DFT results

When Cs4Au2AsP (Amm2) (-2.4% uniaxial strain along [100], other dimensions held) is calculated with TASK, the hole mass (harmonic mean over directions) is 1.164 m_e.
We ran TASK on CaInI3 (#160) and found that its hole mass (harmonic mean over directions) is 1.323 m_e.
We ran r2SCAN+D3(BJ) on NbMoWReSe8 (Pmm2) (+0.75% biaxial strain in the (010) plane) and found that its density of states within about 0.4 eV of the Fermi level is 0.392 states/eV per atom, its energy relative to the unstrained cell is 1.419 meV/atom and its mean in-plane stress, positive in tension is 1.521 GPa.
We ran r2SCAN on chalcopyrite CdSiAs2 (#122) (biaxial ε_∥ = -2.25%, (100) plane) and found that its volume is 23.4 Å³ per atom.
We ran LAK on Hf4CoP (P4/mcc) and found that its density of states within about 0.4 eV of the Fermi level is 0.810 states/eV per atom.
We ran PBEsol on KNiSbBr2Cl4 (#5) and found that its bulk modulus is 16 GPa.
When Ba2ScBiO6 (#225) is calculated with r2SCAN, the volume is 14.8 Å³ per atom.
We ran r2SCAN on cubic K3AlF6 (biaxial ε_∥ = -1%, (001) plane) and found that its calculated band gap is 7.53 eV.
When Zr2VS4Te2 (#8) is calculated with rev-vdW-DF2, the density of states within about 0.2 eV of the Fermi level is 0.494 states/eV per atom, the spin polarisation near the Fermi level is 73.11 % and the largest spin moment on one atom is 1.154 μB.
We ran r2SCAN+rVV10 on Lu2RuIr (#225) and found that its density of states within about 0.2 eV of the Fermi level is 0.399 states/eV per atom and its mean Fermi velocity is 8.621 10⁵ m/s.
When KVSe2O8 (#12) (same cell size and shape as KVS2O8) is calculated with r2SCAN, the calculated band gap is 0.75 eV.
When B20 CoGe (biaxially strained by +1.5% in the (111) plane, cell otherwise fixed) is calculated with r2SCAN, the mean distance to the nearest neighbour is 2.359 Å, the shortest distance from Co to its first shell of neighbours is 2.344 Å and the longest distance from Co to its first shell of neighbours is 2.859 Å.
When Ru2Co3Si10 (#166) is calculated with r2SCAN, the lattice constant a is 3.762 Å, the lattice constant c is 49.30 Å, the density is 5.441 g/cm³, the mean distance to the nearest neighbour is 2.326 Å, the shortest distance from Co to its first shell of neighbours is 2.245 Å and the longest distance from Co to its first shell of neighbours is 2.320 Å.
We ran rev-vdW-DF2 on In3GaSe4 (#156) (uniaxial strain ∥ [11-20]: -2.4%) and found that its calculated band gap is 0.28 eV.
When AuCu2GaS4 (#121) is calculated with optB88-vdW (remark: doubtful: it includes the strain energy of another functional's geometry), the formation energy is -0.40 eV per atom.
We ran r2SCAN on Cu3Au-type Ni3Sn and found that its lattice constant a is 3.691 Å, its density is 9.731 g/cm³, its mean distance to the nearest neighbour is 2.610 Å, its shortest distance from Sn to its first shell of neighbours is 2.610 Å and its longest distance from Sn to its first shell of neighbours is 2.610 Å. In experiments on Ni3Sn (Pm-3m), a = 3.734 Å (single crystal, single-crystal X-ray diffraction).
When Mn5Ge (R32) is calculated with r2SCAN (remark: not the ground state; doubtful), the bulk modulus is 79 GPa.
We ran PBEsol+D3(BJ) on PbI4 (I-42m) and found that its volume is 38.9 Å³ per atom.
We ran GW (G0W0 from HSE06) on Na5AuAs2 (#166) and found that its calculated band gap is 1.11 eV.
We ran SevenNet-0 (machine-learned potential) on MnNi6Ga (P4/mmm) (-2.4% uniaxial strain along [001]) and found that its volume is 11.2 Å³ per atom.
When Cr4CoRh (#216) is calculated with PBEsol, the Poisson's ratio (Hill average) is 0.310, the longitudinal speed of sound in a polycrystal is 6.857 km/s, the transverse speed of sound in a polycrystal is 3.601 km/s and the elastic Debye temperature is 530.6 K.
We ran SevenNet-0 (machine-learned potential) on Pt3In (#139) (uniaxial strain ∥ [110]: +0.8%) (remark: doubtful: it relaxed to a cell whose proportions differ from the given one's by over 8%) and found that its volume is 16.8 Å³ per atom. Measurements on unstrained Pt3In (Pm-3m) find a volume of 15.86 Å³/atom (diffraction).
When BaAl2Fe2O7 (#176) (at a pressure of 4.5 GPa) is calculated with r2SCAN+rVV10, the net magnetic moment is 0.83 μB per atom.
When FeAsSe (P21/c) is calculated with HSE06, the volume is 15.4 Å³ per atom.